With DFT (PBE), we obtain for IrCo (space group P63/mmc, #194) (under biaxial strain of +3.6% in the (0001) plane) (remark: not the ground state) a lattice constant a of 2.764 Å, a lattice constant c of 8.243 Å, a density of 15.30 g/cm³, a mean distance to the nearest neighbour of 2.606 Å, a shortest distance from Ir to its first shell of neighbours of 2.606 Å and a longest distance from Ir to its first shell of neighbours of 2.764 Å.

With DFT (PBEsol), we obtain for HfVO4 (space group Pc, #7) (under biaxial strain of +1.5% in the (010) plane) a net magnetic moment of 0.17 μB/atom.

Calculations on Sr2OCl2 (space group Cmmm, #65) with DFT (PBE) yield a calculated smallest direct gap of 3.838 eV.

Calculations on ordered Si0.5Ge0.25Sn0.25 (space group Cm, #8) (uniaxial strain ε = -3.6% along [100]) with MACE-MPA-0 (machine-learned potential) yield a volume of 24.2 Å³/atom.

With DFT (PBEsol), we obtain for Pb3PSb (space group P3m1) (at 2 GPa) a lattice constant a of 4.200 Å, a lattice constant c of 9.226 Å, a density of 9.121 g/cm³, a mean distance to the nearest neighbour of 2.889 Å and a mean distance from the Pb site to its first shell of neighbours of 3.325 Å.

With DFT-LDA, we obtain for Se (space group Pm-3m) a volume of 22.3 Å³/atom. When Se (P21/c) is measured, the volume is 30.28 Å³/atom (diffraction).

With DFT-LDA, we obtain for PdAu4Cu3Sn4 (space group C2/m, #12) (uniaxial strain ε = -1.6% along [010]) a volume of 17.4 Å³/atom.

With DFT (PBE), we obtain for In2GaAlN4 (space group P3m1) a shear modulus (Hill average) of 70.02 GPa, a Young's modulus (Hill average) of 181.0 GPa, an elastic constant C11 of 241.0 GPa, an elastic constant C12 of 96.38 GPa and an elastic constant C13 of 87.01 GPa.

Calculations on CoNi3GeSi3 (space group Pm, #6) ([100]–[010] shear strain: +4.5%) with DFT (PBE) yield a density of states within about 0.2 eV of the Fermi level of 0.282 states/eV per atom.

Calculations on Sr2ZrRuO6 (space group I4/m, #87) (under biaxial strain of +2% in the (001) plane) with DFT (PBEsol) yield a density of states within about 0.2 eV of the Fermi level of 0.263 states/eV per atom, a spin polarisation near the Fermi level of -92.90 %, a largest spin moment on one atom of 1.054 μB, an energy relative to the unstrained cell of 10.01 meV/atom and a mean in-plane stress, positive in tension of 6.288 GPa.

With DFT (PBE), we obtain for ordered Na0.5Li0.5AsF6 (space group R-3m, #166) (1.5 GPa) a volume of 14.8 Å³/atom.

Calculations on TaNBr (space group P3m1, #156) (4.5 GPa) with PBE+D3(BJ) yield a volume of 16.1 Å³/atom.

Calculations on ordered Sr0.5Ba0.5TiO3 (space group Pmm2, #25) (cell parameters taken from SrBaZr2O6) with SCAN yield a calculated smallest direct gap of 2.516 eV. When Sr0.5Ba0.5TiO3 (alloy, Pm-3m) is measured, the smallest direct gap is 3.96 eV (film, optical transmittance).

Calculations on LiRhSc2 (space group Fm-3m, #225) with r2SCAN meta-GGA yield a formation energy of -0.57 eV/atom.

With DFT (PBE), we obtain for CaBi2 (space group Cmcm, #63) a volume of 31.6 Å³/atom. Experiment gives it a volume of 30.82 Å³/atom (diffraction).

Calculations on InAl2N3 (space group Cc, #9) (under biaxial strain of -1.5% in the (010) plane) with DFT (PBEsol) yield a longest distance from N to its first shell of neighbours of 2.159 Å and a strain normal to the (010) plane of 1.098 %.

Calculations on VFeSb (space group F-43m) with DFT-LDA yield a bulk modulus of 205 GPa.

With r2SCAN meta-GGA, we obtain for InAlO3 (space group P63/mmc) (+1.5% biaxial strain in the (0001) plane) a calculated band gap of 2.86 eV.

With DFT (PBE), we obtain for Mn6IrFeN2 (space group Fm-3m, #225) (under biaxial strain of -2.4% in the (001) plane) a volume of 10.1 Å³/atom.

With DFT (PBE), we obtain for MnNi4B2Ge (space group I4/mcm, #140) a lattice constant a of 5.650 Å and a lattice constant c of 10.25 Å.

Calculations on LuInO2Se (space group P2/m, #10) (10 GPa) with DFT (PBE) yield a calculated band gap of 0.00 eV.

Calculations on LuAlSn (space group Imma, #74) with DFT (PBE) yield a formation energy of -0.32 eV/atom.

With PBE+U, we obtain for Ba2LuVO6 (space group Fm-3m, #225) a largest spin moment on one atom of 0.000 μB.

Calculations on TiMoN2 (space group P-3m1, #164) with DFT (PBEsol) yield a volume of 9.6 Å³/atom.

Calculations on ordered InGa0.5Al0.5S3 (space group P-6m2, #187) with DFT (PBE) yield a lattice constant a of 4.006 Å, a lattice constant c of 15.47 Å, a density of 4.006 g/cm³, a mean distance to the nearest neighbour of 2.463 Å, a shortest distance from In to its first shell of neighbours of 2.682 Å and a longest distance from In to its first shell of neighbours of 2.689 Å.

Calculations on CsCaH3 (space group Pm-3m, #221) (under biaxial strain of +2% in the (111) plane) with r2SCAN+D4 yield a static dielectric constant of 8.5.

With DFT (PBE), we obtain for La2Zn17 (space group R-3m, #166) (uniaxial strain ε = +0.75% along [1-100]) a density of states within about 0.4 eV of the Fermi level of 0.277 states/eV per atom, an energy relative to the unstrained cell of 0.257 meV/atom and a uniaxial stress, positive in tension of 0.918 GPa.

Calculations on ordered Ga0.75Al0.25As0.25Sb0.75 (space group R3m, #160) (under biaxial strain of +1.5% in the (0001) plane) with DFT (PBEsol) yield an energy relative to the unstrained cell of 4.468 meV/atom and a mean in-plane stress, positive in tension of 1.781 GPa.

With rVV10, we obtain for InB3N2As2 (space group Pmm2) a formation energy of 0.38 eV/atom.

Calculations on ThGd (space group Pm-3m, #221) with DFT (PBEsol) (remark: not the ground state) yield a volume of 30.3 Å³/atom.

With DFT (PBE), we obtain for HfW3C4 (space group P-43m, #215) a volume of 13.6 Å³/atom.

Calculations on wurtzite BP (space group P63mc) with GFN1-xTB (tight binding) yield a shear modulus (Hill average) of 137.0 GPa, a Young's modulus (Hill average) of 321.0 GPa, an elastic constant C11 of 360.9 GPa, an elastic constant C12 of 76.61 GPa, an elastic constant C13 of 43.23 GPa and an elastic constant C33 of 417.7 GPa. Experimentally, BP (F-43m) has a shear modulus of 136 GPa and a Young's modulus of 324 GPa.